Simulation summary

(110) zinc-blende ZnSe surface in F-43m, 7.9 Å film
functional: revPBE
electron affinity χ: 3.36 eV
experiment: electron affinity 4.12 eV ((110) face, photoemission ionisation energy minus band gap)

ZrO2 in Pca21, (100) surface, 10.6 Å film
functional: PBE0@PBE
electron affinity χ: 2.32 eV
experiment: ZrO2 (phase not stated): electron affinity 2.07 eV

Mg<sub>3</sub>Cd<sub>2</sub>O<sub>5</sub> (magnesium cadmium oxide) in Immm, (010) surface plane, 6.7 Å film
functional: r²SCAN+D3(BJ)-ATM
electron affinity χ: 3.01 eV

AuCuO<sub>4</sub>F<sub>2</sub> in C2, freestanding sheet, 2 layers
functional: HSE06
electron affinity χ: 6.03 eV

α-quartz GeO2 in P3121, (0001) surface, 5.6 Å film
functional: HSE06@PBE
electron affinity χ: 5.42 eV

MgSiO3 in C2/m, (100) surface, 18.5 Å film
functional: vdW-DF
electron affinity χ: 3.14 eV

(11-20) wurtzite GaAs surface in P6<sub>3</sub>mc, 10.1 Å film
functional: RPBE
electron affinity χ: 3.85 eV
experiment: GaAs (cubic, F-43m): electron affinity 4.07 eV

CsNiCl<sub>3</sub> (cesium nickel chloride) in P6<sub>3</sub>/mmc, (11-20) surface plane, 10.6 Å film
functional: vdW-DF2
electron affinity χ: 4.83 eV

(11-20) NaNCO surface in R3m, 6.9 Å film
functional: PBEsol
electron affinity χ: 1.66 eV

4H-ZnS in P63mc, (11-20) surface, 3.8 Å film
functional: PBE0
electron affinity χ: 2.38 eV
experiment: ZnS (phase not stated): electron affinity 3.8 eV

(010) Al<sub>2</sub>GeSiO<sub>7</sub> surface in Cm, 3.9 Å film
functional: HSE06@PBE
electron affinity χ: 4.14 eV

PbSnSe<sub>2</sub> (lead tin selenide) in R-3m, (11-20) surface plane, 4.3 Å film
functional: HSE03
electron affinity χ: 3.33 eV

(11-20) PbSb2O6-type CaSb<sub>2</sub>O<sub>6</sub> surface, 5.3 Å film
functional: PBEsol
electron affinity χ: 5.46 eV

Bi<sub>2</sub>Sb<sub>2</sub>S<sub>3</sub>Te<sub>3</sub>, freestanding sheet
functional: revPBE
remark: doubtful
electron affinity χ: 5.00 eV

YAl<sub>2</sub>N<sub>3</sub> (yttrium aluminum nitride) in Cmc2<sub>1</sub>, (110) surface plane, 15.0 Å film
functional: HSE06
electron affinity χ: 1.45 eV

(100) Ga<sub>2</sub>InPAs<sub>2</sub> surface in I-4m2, 6.1 Å film
functional: PBE
electron affinity χ: 4.81 eV